DFT results

Task: estimate the PBE+U result for Sr2MnPt2O7 (P-421m, No. 113).
Answer: cell parameter a 8.029 angstrom and c-axis lattice parameter 5.866 angstrom

Task: estimate the PBE+D3(BJ) result for NbWS4 (Cm) (+0.8% uniaxial strain along [001]).
Answer: cell parameter a 11.91 angstrom, b 3.226 angstrom, c-axis lattice parameter 5.656 angstrom, density 6.270 g/cm³, average nearest-neighbor distance ⟨dNN⟩ 2.420 angstrom and shortest W–X distance (X in the first shell) 2.412 angstrom

Q: What does r2SCAN+D3(BJ) give for W4S3Se5 (P3m1) (+2% biaxial strain in the (0001) plane)?
A: The cell parameter a is 3.313 angstrom, the c-axis lattice parameter is 25.45 angstrom, the density is 8.418 g/cm³, the average nearest-neighbor distance ⟨dNN⟩ is 2.493 angstrom, the shortest S–X distance (X in the first shell) is 2.431 angstrom and the longest center-to-vertex distance in the S coordination polyhedron is 2.440 angstrom.

Task: estimate the DFT (PBEsol) result for In6Sn (C2/m, No. 12) (biaxially strained by +0.75% in the (001) plane).
Answer: cell parameter a 22.65 angstrom, b 4.999 angstrom, c-axis lattice parameter 3.230 angstrom, density 7.366 g/cm³, average nearest-neighbor distance ⟨dNN⟩ 3.214 angstrom and shortest Sn–X distance (X in the first shell) 3.230 angstrom

Q: What does DFT (PBEsol) give for BaAlBO3F2 (P-62c)?
A: The cell parameter a is 4.879 angstrom, the c-axis lattice parameter is 9.336 angstrom, the density is 4.506 g/cm³, the average nearest-neighbor distance ⟨dNN⟩ is 1.733 angstrom, the shortest O–X distance (X in the first shell) is 1.378 angstrom and the longest center-to-vertex distance in the O coordination polyhedron is 1.378 angstrom.
As measured, it has a = 4.888, c = 9.403 Å (single crystal, 296 K, single-crystal X-ray diffraction).

Q: What does DFT (PBEsol) give for gamma-TiCu (P4/nmm, No. 129) (at 12 gigapascals)?
A: The cell parameter a is 3.002 angstrom, the c-axis lattice parameter is 5.717 angstrom, the density is 7.181 g/cm³, the average nearest-neighbor distance ⟨dNN⟩ is 2.507 angstrom, the shortest Ti–X distance (X in the first shell) is 2.546 angstrom and the longest center-to-vertex distance in the Ti coordination polyhedron is 3.054 angstrom.
As measured, TiCu (amorphous) at ambient pressure has a density of 6.25 g/cm³. As measured, TiCu (TiCu type (B11), P4/nmm) at ambient pressure has a = 3.11 Å (Ti-rich side).

Task: estimate the r2SCAN meta-GGA result for ThCr2Si2-type LaPd2As2 (biaxially strained by +1.5% in the (001) plane).
Answer: cell parameter a 4.394 angstrom, c-axis lattice parameter 10.27 angstrom, density 8.404 g/cm³, average nearest-neighbor distance ⟨dNN⟩ 2.697 angstrom, shortest As–X distance (X in the first shell) 2.509 angstrom and longest center-to-vertex distance in the As coordination polyhedron 2.559 angstrom

Q: What does DFT (PBE) give for Sr2ZrTiO6 (I4/m) (at 8 GPa)?
A: The cell parameter a is 5.583 angstrom, the c-axis lattice parameter is 8.059 angstrom, the density is 5.424 g/cm³, the average nearest-neighbor distance ⟨dNN⟩ is 2.091 angstrom, the shortest O–X distance (X in the first shell) is 1.954 angstrom and the longest center-to-vertex distance in the O coordination polyhedron is 2.067 angstrom.

Task: estimate the DFT (PBEsol) result for Al2PBi (P3m1, No. 156) (biaxially strained by +1.6% in the (11-20) plane).
Answer: cell parameter a 4.198 angstrom, c-axis lattice parameter 20.90 angstrom, density 4.654 g/cm³, average nearest-neighbor distance ⟨dNN⟩ 2.498 angstrom, shortest P–X distance (X in the first shell) 2.384 angstrom and longest center-to-vertex distance in the P coordination polyhedron 2.523 angstrom

Q: What does DFT (PBEsol) give for TaSiCSn (P3m1, No. 156) (at 20 gigapascals)?
A: The cell parameter a is 2.998 angstrom, the c-axis lattice parameter is 22.55 angstrom, the density is 9.642 g/cm³, the average nearest-neighbor distance ⟨dNN⟩ is 2.115 angstrom, the shortest Si–X distance (X in the first shell) is 1.744 angstrom and the longest center-to-vertex distance in the Si coordination polyhedron is 1.848 angstrom.

Task: estimate the DFT (PBE) result for Mn2Tl5Ge5 (Cmcm, No. 63).
Answer: cell parameter a 5.414 angstrom, b 17.60 angstrom and c-axis lattice parameter 12.43 angstrom

Q: What does DFT (PBEsol) give for ordered Hf0.25Zr0.75O2 (Pmm2, No. 25) (biaxially strained by -3% in the (001) plane)?
A: The cell parameter a is 3.471 angstrom, the b is 6.941 angstrom, the c-axis lattice parameter is 5.244 angstrom, the density is 7.624 g/cm³, the average nearest-neighbor distance ⟨dNN⟩ is 2.041 angstrom and the shortest O–X distance (X in the first shell) is 2.031 angstrom.

Q: What does PBE+U give for Sr3ZnVO6 (Cc, No. 9)?
A: The cell parameter a is 9.537 angstrom, the b is 9.832 angstrom, the c-axis lattice parameter is 6.536 angstrom and the conventional unit cell angle β is 94.60 °.

Task: estimate the DFT (PBE) result for K2NiF4-type Sr2HfO4.
Answer: cell parameter a 4.115 angstrom, c-axis lattice parameter 12.83 angstrom, density 6.388 g/cm³, average nearest-neighbor distance ⟨dNN⟩ 2.173 angstrom, shortest Sr–X distance (X in the first shell) 2.417 angstrom and longest center-to-vertex distance in the Sr coordination polyhedron 2.417 angstrom

Q: What does DFT (PBEsol) give for langasite-type Ba3Ga3Si2NbO14?
A: The cell parameter a is 8.506 angstrom, the c-axis lattice parameter is 5.182 angstrom, the density is 5.085 g/cm³ and the average nearest-neighbor distance ⟨dNN⟩ is 1.857 angstrom.
Measurements on it find a = 8.511, c = 5.194 Å (single crystal, 296 K, single-crystal X-ray diffraction).

Q: What does DFT (PBEsol) give for rhombohedral bismuth ferrite (biaxially strained by +3.6% in the (0001) plane)?
A: The cell parameter a is 5.745 angstrom, the c-axis lattice parameter is 13.27 angstrom, the density is 8.218 g/cm³, the average nearest-neighbor distance ⟨dNN⟩ is 2.029 angstrom, the shortest Fe–X distance (X in the first shell) is 1.963 angstrom and the longest center-to-vertex distance in the Fe coordination polyhedron is 2.158 angstrom.
In the lab, unstrained BiFeO3 (R3c) shows a density of 8.38 g/cm³ (bulk). In the lab, unstrained BiFeO3 (rhombohedrally distorted perovskite, R3c) shows a = 5.571, c = 13.868 Å (single crystal, 300 K, hexagonal setting, single-crystal X-ray diffraction).